DFT-PBEsol run on Al5Rh in Amm2, uniaxial strain ε = -1.5% along [010] finished: electronic density of states near the Fermi level (within about 0.2 eV) = 0.422 states/eV per atom, elastic strain energy = 1.450 meV/atom, σ_uniaxial (tensile > 0) = -1.883 GPa
DFT-PBEsol run on Sc4InN5 in R-3m, +0.75% biaxial strain in the (0001) plane finished: ε⊥ (normal to the (0001) plane) = -0.374 %
rev-vdW-DF2 run on S2W, sheet finished: ionization energy = 5.85 eV
DFT-PBE run on anti-CdI2-type CTa2, biaxial ε∥ = +1.2%, (0001) plane finished: theoretical bandgap energy = 0.00 eV; vs expt.: unstrained CTa2 (P-3m1): band gap = 0 eV (a metal, no gap)
DFT-r2SCAN run on Ge5Pb3 in Cm, with the lattice vectors of Sn3Ge5 finished: density of states at the Fermi level = 0.140 states/eV per atom
DFT-PBEsol run on ordered Si0.5Sn0.5O2 in P-4m2 finished: effective mass of electrons = 0.23 m₀
PET-OMat-S (machine-learned potential) run on As2B5P3 in Imm2 finished: average volume per atom = 12.6 Å3/atom
PET-OMAD-S (machine-learned potential) run on BIn2Sb3 in P-3m1, +2% equibiaxial strain in (11-20), other strain components zero finished: elastic strain energy = 6.173 meV/atom, average in-plane normal stress (+ tensile, − compressive) = 2.020 GPa
DFT-PBE run on YLuIn2O6 in I-42m finished: formation energy from the elements = -2.22 eV atom⁻¹
DFT-PBE run on W2Se3S, sheet (remark: doubtful) finished: ionization energy = 5.37 eV
mBJ run on HI2NaZn in Pmmm finished: theoretical bandgap energy = 1.79 eV
DFT-PBE run on polar orthorhombic O2Zr, pressure: 8 GPa finished: average volume per atom = 11.2 Å3/atom; vs expt.: O2Zr (Pca21) at ambient pressure: volume = 11.28 Å³/atom (diffraction)
PET-OMAD-S+D3(BJ) (machine-learned potential) run on α-quartz-type CO2, pressure: 9 GPa finished: relative enthalpy ΔH vs. the P6222 polymorph = -222.7 meV/atom
PBEsol+D3(BJ) run on HgZnS2 in Cm finished: formation energy from the elements = -0.57 eV atom⁻¹
GFN1-xTB (tight binding) run on zinc-blende AlP in F-43m, biaxial ε∥ = -1.2%, (110) plane finished: wavenumber of the lowest-lying optical phonon at the Brillouin zone centre (negative if imaginary) = 373.9 cm⁻¹
PW91 run on ordered Mg0.25Zn0.75O in Cm finished: direction-averaged hole mass mh (harmonic mean) = 0.691 m₀
DFT-r2SCAN run on CdMnTe2 in P4/mmm (remark: not the ground state) finished: total magnetic moment per atom = 1.22 μB per atom
revTPSS run on C15b Cu4MgSn, uniaxial strain ε = +2% along [110] finished: electronic density of states near the Fermi level (within about 0.2 eV) = 0.158 states/eV per atom
PET-MAD-S 1.6 (machine-learned potential) run on Sn3Ge3N8 in P-6 finished: average volume per atom = 14.3 Å3/atom
MACE-MPA-0 (machine-learned potential) run on GeSiW in P4mm finished: C44 = 148.5 GPa, Poisson's ratio (Hill) = 0.218, polycrystalline longitudinal sound velocity = 6.275 km/s, vt (polycrystal) = 3.770 km/s, θD from elastic constants = 510.6 K
SevenNet-0+D3(BJ) (machine-learned potential) run on ordered Rb0.4K0.6Cl in C2/m finished: G_VRH = 10.16 GPa, aggregate Young's modulus Y (VRH) = 26.47 GPa, Poisson's ratio (Hill) = 0.302, polycrystalline longitudinal sound velocity = 3.618 km/s, vt (polycrystal) = 1.926 km/s, θD from elastic constants = 210.4 K
DFT-PBEsol run on L12 Co3Ti finished: total magnetic moment per atom = 0.59 μB per atom
PBEsol+D3(BJ) run on AuCuSn2 in P-3m1, biaxial ε∥ = +3%, (0001) plane finished: theoretical bandgap energy = 0.00 eV
LAK run on BrCsI2Sn perovskite in P4/mmm, biaxial ε∥ = +0.75%, (001) plane finished: theoretical bandgap energy = 0.60 eV; vs expt.: unstrained BrCsI2Sn (phase not stated): optical gap = 1.37 eV (Tauc plot)
DFT-PBEsol run on PbFCl in P63/mmc, -1% uniaxial strain along [0001] finished: average volume per atom = 20.3 Å3/atom; vs expt.: unstrained PbFCl (P4/nmm): volume = 20.40 Å³/atom (diffraction)
PBE+D3 run on ordered In0.25Al0.75P0.5As0.5 in R3m finished: direction-averaged hole mass mh (harmonic mean) = 0.262 m₀
r2SCAN+D3(BJ) run on In2PTe in Imma, pressure: 4 GPa finished: average volume per atom = 24.3 Å3/atom
DFT-PBEsol run on Ba3O9Ti2Zr in Pmm2, uniaxial strain ε = +1% along [001] (remark: doubtful) finished: direction-averaged hole mass mh (harmonic mean) = 1.309 m₀
DFT-PBEsol run on 24R-SZn, uniaxial strain ε = -1% along [0001] finished: theoretical bandgap energy = 2.10 eV; vs expt.: unstrained SZn (phase not stated): band gap = 3.6 eV (bulk)
DFT-PBEsol run on ordered Sn0.25Ge0.375Si0.375 in Cm, uniaxial strain ε = +1% along [100] finished: elastic strain energy = 0.899 meV/atom, σ_uniaxial (tensile > 0) = 1.258 GPa
PET-OMat-S (machine-learned potential) run on Bi2Mn2O3Se2 in I4/mmm, uniaxial strain ε = +2% along [100] (remark: not the ground state) finished: elastic strain energy = 1.948 meV/atom, σ_uniaxial (tensile > 0) = 1.713 GPa
DFT-PBEsol run on La4B2N5 in C2/m finished: shortest La nearest-neighbour distance = 2.444 Å, longest La–neighbour distance in the first coordination sphere = 2.982 Å